DFT results

* Pb2HfZrO6 [Fm-3m]: r2SCAN me* 0.29 m_e
* NaAgClBr [R3m]: PET-MAD-S 1.6 (machine-learned potential) second-order elastic constant C44 12.68 GPa, Poisson's ratio (Hill) 0.349, speed of sound (longitudinal, polycrystalline) 3.392 km/s, polycrystalline shear wave velocity 1.632 km/s, θD^el 190.5 K
* Ag2Se [Fm-3m], +2.4% biaxial strain in the (001) plane, other dimensions held: PBE+D3(BJ) energy difference ΔE with respect to the unstrained lattice 9.764 meV per atom, average in-plane normal stress (+ tensile, − compressive) 2.905 GPa
* LiCdIn2 [F-43m]: revPBE enthalpy of formation -0.1 eV atom⁻¹
* PrAg2Si2 [I4/mmm]: PBE atomic volume 19 A^3/atom; vs expt.: volume 19.15 Å³/atom (diffraction)
* α-quartz SiO2 [P3221]: revPBE theoretical band gap 6.0 eV; vs expt.: band gap 8.9 eV (α-quartz)
* CdZnTe2 [P-4m2], -1.6% uniaxial strain along [001]: PBEsol+D3(BJ) me* 0.08 m_e
* Sn2OF2 [C2/m], +1% biaxial strain in the (001) plane, other dimensions held: rev-vdW-DF2 me* 0.63 m_e
* Hf2ZrSiO8 [C222], in the Hf2ZrTiO8 lattice: LAK me* 1.02 m_e
* NiPt2 [Fm-3m]: LDA a 5.624 Å, density ρ 16.76 g/cm³, average nearest-neighbor distance 2.435 Å
* spinel CdAl2O4 [Fd-3m]: LDA atomic volume 10 A^3/atom
* Mg2CdZnO4 [Pm]: r2SCAN atomic volume 13 A^3/atom
* HfRuNiSi2 [I-4m2]: PET-OMat-S (machine-learned potential) shear modulus (VRH average) 81.24 GPa, VRH Young's modulus 212.8 GPa, second-order elastic constant C11 261.1 GPa, second-order elastic constant C12 153.8 GPa, second-order elastic constant C13 132.2 GPa, second-order elastic constant C33 322.4 GPa
* MnCo3 [Pm-3m]: LDA (remark: not the ground state; doubtful: it includes the strain energy of another functional's geometry) relative total energy (Pmmm phase taken as zero) 2.68 meV per atom
* Ba2OTe [P3m1]: WC theoretical smallest valence-to-conduction band gap at the same k-point 1.254 eV; vs expt.: Ba2OTe (P4/nmm): optical gap 3.0 eV (approximate value)
* BaSrHf2O6 [Fm-3m]: GW (G0W0 from PBE) theoretical smallest valence-to-conduction band gap at the same k-point 5.183 eV
* NaLiAsPN4 [I-4], +1.5% uniaxial strain along [001]: HSE06@PBE theoretical band gap 5.5 eV
* Mg3Sb2As2P2 [Cmm2], uniaxial [010] strain of +0.5%: vdW-DF-cx theoretical band gap 0.0 eV
* SnSi3Ge4 [Amm2], biaxially strained by -2% in the (001) plane: GFN1-xTB (tight binding) energy difference ΔE with respect to the unstrained lattice 6.245 meV per atom, average in-plane normal stress (+ tensile, − compressive) -2.123 GPa
* InGa4AlN6 [Cm], +2% biaxial strain in the (010) plane: PBE me* 0.13 m_e
* Sc2GaAlSe6 [R3]: MACE-MPA-0 (machine-learned potential) shear modulus (VRH average) 26.60 GPa, VRH Young's modulus 67.20 GPa, second-order elastic constant C11 94.43 GPa, second-order elastic constant C12 34.63 GPa, second-order elastic constant C13 23.92 GPa, second-order elastic constant C33 75.92 GPa
* Mg3BiPAs2 [P-6m2]: PBEsol atomic volume 29 A^3/atom
* alpha-Ga2O3 [R-3c]: mBJ theoretical band gap 4.8 eV; vs expt.: band gap 5.1 eV (α, corundum)
* Al3Se2S [Cm]: PET-OMat-S+D3(BJ) (machine-learned potential) incompressibility 29 GPa